Q: What does DFT-LDA give for Ca2STe [P-6m2]?
A: The average volume per atom is 32.1 Å3/atom.

Task: estimate the revTPSS result for Cd6SSe5 [Cm, #8].
Answer: computed direct gap E_g,dir 0.809 eV

Task: estimate the DFT (PBEsol) result for ErHf2Zr [Pmm2].
Answer: ρ 11.08 g/cm^3, nearest-neighbor distance averaged over all atoms 3.135 angstrom, length of lattice vector a 3.212 angstrom, cell length b 5.114 angstrom, lattice constant c 5.615 angstrom and average distance from the Er site to its 12 nearest neighbors 3.208 angstrom

Q: What does GFN1-xTB (tight binding) give for GaN [P63/mmc, #194]?
A: The average volume per atom is 11.3 Å3/atom.
Experiment gives GaN (P63mc) a volume of 11.52 Å³/atom (diffraction).